Simulation summary

At the PET-OMAD-S (machine-learned potential) level, Y2AlSi2 (yttrium aluminum silicide) [C2/m, no. 12] shows a mean atomic volume of 19.8 A^3/atom. Measurements on Y2AlSi2 (Immm) find a volume of 20.17 Å³/atom (diffraction).